MgZr(BO3)2 (#148), temperature: 300; Boltzmann equation in r²SCAN; average lattice thermal conductivity at 300 K (r2SCAN): 9.1 W/mK; smallest principal value of the lattice thermal conductivity tensor at 300 K from the Boltzmann transport equation with r²SCAN: 7.76 W/mK; highest-to-lowest directional ratio of lattice thermal conductivity κl at 300 K obtained by solving the BTE with r2SCAN force constants: 1.26; mean phonon Γ/ω at 300 K (r2SCAN BTE): 1.26 %; off-diagonal fraction κOD/κL at 300 K (BTE, r2SCAN): 3.19 %
MoBO3 (R-3c), temperature: 300; Boltzmann equation in r²SCAN (remark: without scattering by spins); average lattice thermal conductivity at 300 K (r2SCAN): 33.0 W/mK; smallest principal value of the lattice thermal conductivity tensor at 300 K from the Boltzmann transport equation with r²SCAN: 30.61 W/mK; highest-to-lowest directional ratio of lattice thermal conductivity κl at 300 K obtained by solving the BTE with r2SCAN force constants: 1.12
wurtzite ZnO (P63mc), temperature: 300; Boltzmann equation in r²SCAN; average lattice thermal conductivity at 300 K (r2SCAN): 48.0 W/mK; smallest principal value of the lattice thermal conductivity tensor at 300 K from the Boltzmann transport equation with r²SCAN: 45.47 W/mK; highest-to-lowest directional ratio of lattice thermal conductivity κl at 300 K obtained by solving the BTE with r2SCAN force constants: 1.17; mean phonon Γ/ω at 300 K (r2SCAN BTE): 0.78 %; off-diagonal fraction κOD/κL at 300 K (BTE, r2SCAN): 0.20 %; vs measured: thermal conductivity = 0.54 W/(cm K), or 54 W/(m K) (wurtzite, 300 K)
α-aluminium trifluoride, temperature: 300; Boltzmann equation in r²SCAN; average lattice thermal conductivity at 300 K (r2SCAN): 20.7 W/mK; smallest principal value of the lattice thermal conductivity tensor at 300 K from the Boltzmann transport equation with r²SCAN: 18.22 W/mK; highest-to-lowest directional ratio of lattice thermal conductivity κl at 300 K obtained by solving the BTE with r2SCAN force constants: 1.40; mean phonon Γ/ω at 300 K (r2SCAN BTE): 1.04 %; off-diagonal fraction κOD/κL at 300 K (BTE, r2SCAN): 2.57 %; vs measured: AlF3 (phase not stated): thermal conductivity = 0.31 W/(m K) (cross-plane, 0.194-0.544 um film on sapphire)
aragonite CaCO3 (Pnma), temperature: 300; Boltzmann equation in r²SCAN; average lattice thermal conductivity at 300 K (r2SCAN): 2.48 W/mK; smallest principal value of the lattice thermal conductivity tensor at 300 K from the Boltzmann transport equation with r²SCAN: 2.40 W/mK; highest-to-lowest directional ratio of lattice thermal conductivity κl at 300 K obtained by solving the BTE with r2SCAN force constants: 1.06; mean phonon Γ/ω at 300 K (r2SCAN BTE): 5.00 %; off-diagonal fraction κOD/κL at 300 K (BTE, r2SCAN): 20.00 %; vs measured: thermal conductivity = 2.3 W/(m K) (aragonite, 298 K, average of literature measurements, mostly 20-35 C)
AlTi3Si3O12N (R3), temperature: 300; Boltzmann equation in r²SCAN; average lattice thermal conductivity at 300 K (r2SCAN): 8.6 W/mK; smallest principal value of the lattice thermal conductivity tensor at 300 K from the Boltzmann transport equation with r²SCAN: 7.93 W/mK; highest-to-lowest directional ratio of lattice thermal conductivity κl at 300 K obtained by solving the BTE with r2SCAN force constants: 1.26; mean phonon Γ/ω at 300 K (r2SCAN BTE): 1.30 %; off-diagonal fraction κOD/κL at 300 K (BTE, r2SCAN): 6.00 %
half-Heusler YNiSb, temperature: 300; Boltzmann equation in r²SCAN; average lattice thermal conductivity at 300 K (r2SCAN): 9.1 W/mK; smallest principal value of the lattice thermal conductivity tensor at 300 K from the Boltzmann transport equation with r²SCAN: 9.09 W/mK; highest-to-lowest directional ratio of lattice thermal conductivity κl at 300 K obtained by solving the BTE with r2SCAN force constants: 1.00; mean phonon Γ/ω at 300 K (r2SCAN BTE): 0.79 %; off-diagonal fraction κOD/κL at 300 K (BTE, r2SCAN): 1.01 %; vs measured: thermal conductivity = 2.3 W/(m K) (300 K, lattice part)
Cs8ZnIn10 (#126), temperature: 300; Boltzmann equation in r²SCAN; average lattice thermal conductivity at 300 K (r2SCAN): 0.24 W/mK; smallest principal value of the lattice thermal conductivity tensor at 300 K from the Boltzmann transport equation with r²SCAN: 0.23 W/mK; highest-to-lowest directional ratio of lattice thermal conductivity κl at 300 K obtained by solving the BTE with r2SCAN force constants: 1.09; mean phonon Γ/ω at 300 K (r2SCAN BTE): 6.12 %; off-diagonal fraction κOD/κL at 300 K (BTE, r2SCAN): 30.97 %
MgNb6O16 (#1), temperature: 300; Boltzmann equation in r²SCAN; average lattice thermal conductivity at 300 K (r2SCAN): 2.04 W/mK; smallest principal value of the lattice thermal conductivity tensor at 300 K from the Boltzmann transport equation with r²SCAN: 1.48 W/mK; highest-to-lowest directional ratio of lattice thermal conductivity κl at 300 K obtained by solving the BTE with r2SCAN force constants: 1.73; average frequency-normalised phonon broadening at 300 K at the r2SCAN level: 4.7 %; off-diagonal fraction κOD/κL at 300 K (BTE, r2SCAN): 36.89 %
CeHf7O16 (P2), temperature: 300; Boltzmann equation in r²SCAN; average lattice thermal conductivity at 300 K (r2SCAN): 5.9 W/mK; smallest principal value of the lattice thermal conductivity tensor at 300 K from the Boltzmann transport equation with r²SCAN: 3.62 W/mK; highest-to-lowest directional ratio of lattice thermal conductivity κl at 300 K obtained by solving the BTE with r2SCAN force constants: 1.99; mean phonon Γ/ω at 300 K (r2SCAN BTE): 1.78 %; off-diagonal fraction κOD/κL at 300 K (BTE, r2SCAN): 9.32 %
YGeAsO6 (#149), temperature: 300; Boltzmann equation in r²SCAN; average lattice thermal conductivity at 300 K (r2SCAN): 14.9 W/mK; smallest principal value of the lattice thermal conductivity tensor at 300 K from the Boltzmann transport equation with r²SCAN: 11.53 W/mK; highest-to-lowest directional ratio of lattice thermal conductivity κl at 300 K obtained by solving the BTE with r2SCAN force constants: 1.43; mean phonon Γ/ω at 300 K (r2SCAN BTE): 0.98 %; off-diagonal fraction κOD/κL at 300 K (BTE, r2SCAN): 1.80 %
Mg3N2 (Pbcn), temperature: 300; Boltzmann equation in r²SCAN; average lattice thermal conductivity at 300 K (r2SCAN): 10.4 W/mK; smallest principal value of the lattice thermal conductivity tensor at 300 K from the Boltzmann transport equation with r²SCAN: 9.88 W/mK; highest-to-lowest directional ratio of lattice thermal conductivity κl at 300 K obtained by solving the BTE with r2SCAN force constants: 1.08; mean phonon Γ/ω at 300 K (r2SCAN BTE): 1.31 %; off-diagonal fraction κOD/κL at 300 K (BTE, r2SCAN): 6.72 %
K2CuVSe2S2 (P-1), temperature: 300; Boltzmann equation in r²SCAN; average lattice thermal conductivity at 300 K (r2SCAN): 0.60 W/mK; smallest principal value of the lattice thermal conductivity tensor at 300 K from the Boltzmann transport equation with r²SCAN: 0.37 W/mK; highest-to-lowest directional ratio of lattice thermal conductivity κl at 300 K obtained by solving the BTE with r2SCAN force constants: 2.81; mean phonon Γ/ω at 300 K (r2SCAN BTE): 6.13 %; off-diagonal fraction κOD/κL at 300 K (BTE, r2SCAN): 30.78 %
Ba4Ca2LaAgHf8O24 (#6), temperature: 300; Boltzmann equation in r²SCAN; average lattice thermal conductivity at 300 K (r2SCAN): 1.7 W/mK; smallest principal value of the lattice thermal conductivity tensor at 300 K from the Boltzmann transport equation with r²SCAN: 1.41 W/mK; highest-to-lowest directional ratio of lattice thermal conductivity κl at 300 K obtained by solving the BTE with r2SCAN force constants: 1.33; average frequency-normalised phonon broadening at 300 K at the r2SCAN level: 4.3 %; off-diagonal fraction κOD/κL at 300 K (BTE, r2SCAN): 44.87 %
MgB12C2 (Imma), temperature: 300; Boltzmann equation in r²SCAN; average lattice thermal conductivity at 300 K (r2SCAN): 40.8 W/mK; smallest principal value of the lattice thermal conductivity tensor at 300 K from the Boltzmann transport equation with r²SCAN: 27.06 W/mK; highest-to-lowest directional ratio of lattice thermal conductivity κl at 300 K obtained by solving the BTE with r2SCAN force constants: 1.77; mean phonon Γ/ω at 300 K (r2SCAN BTE): 0.27 %; off-diagonal fraction κOD/κL at 300 K (BTE, r2SCAN): 1.39 %
Li3Nb3MoRu4Ge4 (#160), temperature: 300; Boltzmann equation in r²SCAN (remark: without scattering by electrons); average lattice thermal conductivity at 300 K (r2SCAN): 18.0 W/mK; smallest principal value of the lattice thermal conductivity tensor at 300 K from the Boltzmann transport equation with r²SCAN: 17.67 W/mK; highest-to-lowest directional ratio of lattice thermal conductivity κl at 300 K obtained by solving the BTE with r2SCAN force constants: 1.06
ordered RuSe0.5S1.5 (#4), temperature: 300; Boltzmann equation in r²SCAN; average lattice thermal conductivity at 300 K (r2SCAN): 19.9 W/mK; smallest principal value of the lattice thermal conductivity tensor at 300 K from the Boltzmann transport equation with r²SCAN: 18.66 W/mK; highest-to-lowest directional ratio of lattice thermal conductivity κl at 300 K obtained by solving the BTE with r2SCAN force constants: 1.13; mean phonon Γ/ω at 300 K (r2SCAN BTE): 0.38 %; off-diagonal fraction κOD/κL at 300 K (BTE, r2SCAN): 0.76 %
ZnCo3S4 (#121), temperature: 300; Boltzmann equation in r²SCAN (remark: without scattering by spins); average lattice thermal conductivity at 300 K (r2SCAN): 42.4 W/mK; smallest principal value of the lattice thermal conductivity tensor at 300 K from the Boltzmann transport equation with r²SCAN: 40.80 W/mK; highest-to-lowest directional ratio of lattice thermal conductivity κl at 300 K obtained by solving the BTE with r2SCAN force constants: 1.06
LiMgAlF6 (#163), temperature: 300; Boltzmann equation in r²SCAN; average lattice thermal conductivity at 300 K (r2SCAN): 7.5 W/mK; smallest principal value of the lattice thermal conductivity tensor at 300 K from the Boltzmann transport equation with r²SCAN: 7.43 W/mK; highest-to-lowest directional ratio of lattice thermal conductivity κl at 300 K obtained by solving the BTE with r2SCAN force constants: 1.02; mean phonon Γ/ω at 300 K (r2SCAN BTE): 1.90 %; off-diagonal fraction κOD/κL at 300 K (BTE, r2SCAN): 10.00 %
Cs3SrSiS4Br (#14), temperature: 300; Boltzmann equation in r²SCAN; average lattice thermal conductivity at 300 K (r2SCAN): 0.22 W/mK; smallest principal value of the lattice thermal conductivity tensor at 300 K from the Boltzmann transport equation with r²SCAN: 0.17 W/mK; highest-to-lowest directional ratio of lattice thermal conductivity κl at 300 K obtained by solving the BTE with r2SCAN force constants: 1.56; mean phonon Γ/ω at 300 K (r2SCAN BTE): 7.71 %; off-diagonal fraction κOD/κL at 300 K (BTE, r2SCAN): 63.95 %
Mg2Ge3O8 (#12), temperature: 300; Boltzmann equation in r²SCAN; average lattice thermal conductivity at 300 K (r2SCAN): 19.1 W/mK; smallest principal value of the lattice thermal conductivity tensor at 300 K from the Boltzmann transport equation with r²SCAN: 14.23 W/mK; highest-to-lowest directional ratio of lattice thermal conductivity κl at 300 K obtained by solving the BTE with r2SCAN force constants: 1.72; mean phonon Γ/ω at 300 K (r2SCAN BTE): 1.40 %; off-diagonal fraction κOD/κL at 300 K (BTE, r2SCAN): 3.00 %
CdGa4ON4 (#36), temperature: 300; Boltzmann equation in r²SCAN; average lattice thermal conductivity at 300 K (r2SCAN): 29.5 W/mK; smallest principal value of the lattice thermal conductivity tensor at 300 K from the Boltzmann transport equation with r²SCAN: 13.22 W/mK; highest-to-lowest directional ratio of lattice thermal conductivity κl at 300 K obtained by solving the BTE with r2SCAN force constants: 3.12; mean phonon Γ/ω at 300 K (r2SCAN BTE): 0.47 %; off-diagonal fraction κOD/κL at 300 K (BTE, r2SCAN): 0.72 %
PtIr2OsP4Te4 (#1), temperature: 300; Boltzmann equation in r²SCAN; average lattice thermal conductivity at 300 K (r2SCAN): 23.3 W/mK; smallest principal value of the lattice thermal conductivity tensor at 300 K from the Boltzmann transport equation with r²SCAN: 21.00 W/mK; highest-to-lowest directional ratio of lattice thermal conductivity κl at 300 K obtained by solving the BTE with r2SCAN force constants: 1.18; mean phonon Γ/ω at 300 K (r2SCAN BTE): 0.22 %; off-diagonal fraction κOD/κL at 300 K (BTE, r2SCAN): 0.16 %
ordered LaGa0.5Al0.5O3 (#148), temperature: 300; Boltzmann equation in r²SCAN; average lattice thermal conductivity at 300 K (r2SCAN): 4.7 W/mK; smallest principal value of the lattice thermal conductivity tensor at 300 K from the Boltzmann transport equation with r²SCAN: 4.36 W/mK; highest-to-lowest directional ratio of lattice thermal conductivity κl at 300 K obtained by solving the BTE with r2SCAN force constants: 1.27; mean phonon Γ/ω at 300 K (r2SCAN BTE): 2.70 %; off-diagonal fraction κOD/κL at 300 K (BTE, r2SCAN): 11.02 %